Crystal, Space group, Case, expt., Functional, Remark, Result
CdHfO3, R-3, -, -, r2SCAN meta-GGA, -, crystal density 8.567 g/cm3; mean nearest-neighbour (NN) spacing 2.081 Å; lattice constant a 5.518 Å; lattice constant c 14.95 Å; mean Cd-site bond distance (CN = 6) 2.346 Å
HfZr3H8, I4/mmm, -, -, DFT-LDA, -, formation energy per atom -0.77 eV atom⁻¹
CaMgBiI, "R-3m, #166", -, -, DFT-LDA, -, lowest zone-center optical phonon frequency (negative if imaginary) 34.97 cm^-1
RuCo4Al5, "P4/mmm, #123", -, -, WC, -, computed Eg 0.00 eV
wulfenite (lead molybdate), "I4_1/a, #88", pressure: 9 GPa, -, r2SCAN meta-GGA, -, dilatation ΔV/V -9.288 %
Mg3Te2Cl2, I213, -, -, r2SCAN meta-GGA, -, me* 0.71 m_e
PbHg4Se2Te3, "I-4m2, #119", -, -, PET-MAD-S 1.6 (machine-learned potential), -, formation energy per atom -0.22 eV atom⁻¹
CaLa2Ga, P4mm, -, -, PET-MAD-S 1.6 (machine-learned potential), -, atomic volume 31.9 Å3/atom
Ag2Al, "P2_1/m, #11", -, -, DFT-LDA, -, formation energy per atom -0.12 eV atom⁻¹
Ba2HgAsSb, "P2_1/m, #11", -, -, HSE03, doubtful, me* 0.46 m_e
bismuth oxyselenide (Bi2O2Se), "I4/mmm, #139", biaxially strained by +2% in the (100) plane, -, PET-OMat-S (machine-learned potential), -, lowest zone-center optical phonon frequency (negative if imaginary) -41.53 cm^-1
normal spinel magnesium orthostannate, "Fd-3m, #227", -, -, HSE06 hybrid DFT, -, atomic volume 11.2 Å3/atom
MgLi2SnSSe3, "Cm, #8", -, -, DFT (PBEsol), -, shear modulus (VRH average) 13.45 GPa; Young's modulus (Voigt–Reuss–Hill average) 35.83 GPa; Poisson's ratio (Hill) 0.332; polycrystalline P-wave velocity 3.831 km/s; S-wave velocity of the polycrystalline material 1.920 km/s
LaGaAl3, I4mm, -, -, HSE06 hybrid DFT, -, electronic DOS in a window of about ±0.2 eV centered on the Fermi energy 0.406 states/eV per atom
HgSbAs, "R3m, #160", -, -, DFT (PBEsol), -, incompressibility 28 GPa
Ba2ZrTiO6, "Fm-3m, #225", uniaxially strained by +0.75% along [111], -, HSE06 hybrid DFT, -, computed lowest direct bandgap 3.839 eV
HfTaZrSi6, "P2, #3", -, -, DFT (PBEsol), -, Debye temperature from elastic wave velocities 544.2 K
GaBP2, P-4m2, -, -, evGW@r2SCAN, -, computed lowest direct bandgap 1.729 eV
Cu2AgZn, "P4/mmm, #123", -, -, rMS-RPBEl, -, electronic DOS in a window of about ±0.2 eV centered on the Fermi energy 0.280 states/eV per atom; Fermi-surface average of vF 10.56 10⁵ m/s
YCu5, F-43m, -, -, HSE06 hybrid DFT, -, computed Eg 0.00 eV
In2BiSbSe4, "P2/m, #10", "+1.6% (001) biaxial strain, out-of-plane dimension fixed", -, DFT (PBEsol), -, average in-plane stress (tensile positive) 1.633 GPa
ferroelectric LiNbO3, R3c, +2.4% shear strain between [0001] and [1-100], unstrained LiNbO3 (R3c): band gap 4.19 eV (ultraviolet reflectivity), HSE06 hybrid DFT, -, computed Eg 5.00 eV
Cs2Pd2PtSe4, "Fmmm, #69", biaxially strained by -0.75% in the (010) plane, -, HSE06 hybrid DFT, -, computed Eg 1.86 eV
ZnZr2N, "R3m, #160", -, -, DFT (PBEsol), -, C13 82.22 GPa; C33 213.5 GPa; C44 55.20 GPa; direction-averaged Drude plasma frequency 3.733 eV; intraband plasma energy for polarisation parallel to the basal plane 3.937 eV; intraband plasma frequency ωp (E ∥ c) 3.289 eV
GaTe, R-3m, -, GaTe (C2/m): volume 29.94 Å³/atom (diffraction), r2SCAN+D3(BJ), -, atomic volume 30.4 Å3/atom
CaZn2In, "P4/mmm, #123", -, -, DFT (PBEsol), doubtful, Fermi-surface average of vF 7.902 10⁵ m/s
Ag2CdSnSe4, "I-42m, #121", -, -, SevenNet-l3i5 (machine-learned potential), -, atomic volume 29.0 Å3/atom
cubic perovskite barium zirconate, -, -, volume 14.73 Å³/atom (diffraction), r2SCAN+rVV10, -, atomic volume 14.7 Å3/atom
GaAlTeS2, "Cmc2_1, #36", -, -, MACE-MPA-0+D3(BJ) (machine-learned potential), -, formation energy per atom -0.71 eV atom⁻¹
BaSrAuP, "F-43m, #216", -, -, DFT (PBEsol), -, incompressibility 47 GPa
L12 Ni3Co, -, biaxially strained by +1.6% in the (001) plane, -, HSE06 hybrid DFT, "doubtful: the cells may be in different spin or electronic states, so their differences needn't come from the stated change", atomic volume 11.1 Å3/atom
AlB2-type zirconium diboride, -, -, -, DFT-LDA, -, electronic DOS in a window of about ±0.2 eV centered on the Fermi energy 0.102 states/eV per atom